Calculated properties

[HSE06+D3(BJ)] TiSnTaSe₆ (space group P3m1), +1% (101̄0) biaxial strain: volume = 22.1 Å³ per atom
[revTPSS] MgGeN2 (space group I-42d): theoretical smallest direct gap = 2.643 eV; vs experiment: MgGeN2 (Pna21): band gap = 4.28 eV (film, optical transmittance)
[DFT (r2SCAN)] Zr₂Pt₂GaP (space group I4̄2d) (remark: doubtful): electron effective mass = 0.86 electron masses
[r2SCAN+SOC] BiAlO₃ (space group P4mm), at 5 GPa: volume = 10.7 Å³ per atom
[r2SCAN+rVV10] Ru₃Rh₂Al₅ (space group P2/m): density of states within about 0.2 eV of the Fermi level = 0.512 states/eV per atom
[DFT (LDA)] Cs₂CaICl₃ (space group Immm): highest zone-centre vibration of the computed cell = 296.8 cm⁻¹
[DFT (r2SCAN)] Ta2Nb5 (space group I4/mmm) (remark: without LO-TO splitting): highest zone-center phonon = 215 cm⁻¹
[RPA@r2SCAN] HgPbF₆ (space group R3̄) (remark: doubtful: it includes the strain energy of another functional's geometry): formation energy = -1.75 eV per atom
[r2SCAN0] ordered GaAs₀.₈Sb₀.₂ (space group I4̄), at the lattice parameters of In₅As₄Sb (remark: doubtful: the run may have ended in a false, metastable or unconverged electronic or spin state): theoretical smallest direct gap = 0.406 eV
[MACE-MPA-0 (machine-learned potential)] WNb3C3 (space group R3m): volume = 12.2 Å³ per atom
[DFT (LDA)] MgZn₂SeTe₂ (space group P3m1), ε_[0001] = +1.2%, uniaxial: theoretical band gap = 0.45 eV
[DD-RSH-CAM] ordered BeMgSe₀.₅Te₁.₅ (space group P4̄m2), at the lattice parameters of Be₂Mg₂STe₃: theoretical band gap = 3.13 eV
[r2SCAN+D3(BJ)] 1T-TaS₂: lattice constant a = 3.363 Å, lattice constant c = 5.925 Å, density = 7.013 g/cm³, mean distance to the nearest neighbour = 2.464 Å, shortest distance from S to its first shell of neighbours = 2.464 Å, longest distance from S to its first shell of neighbours = 2.464 Å; vs experiment: a = 3.369, c = 5.894 Å (1T, X-ray powder diffraction), density = 7.16 g/cm³ (1s, x-ray)
[DFT-PBEsol] w-BN (space group P63mc), +2.4% uniaxial strain along [11-20], other dimensions held: energy relative to the unstrained cell = 9.482 meV/atom, uniaxial stress, positive in tension = 21.13 GPa
[r2SCAN+D3(BJ)-ATM] Hg₂OS (space group Cm): volume = 20.3 Å³ per atom
[DFT-PBEsol] AgAuO₂ (space group Pmmm): formation energy = -0.10 eV per atom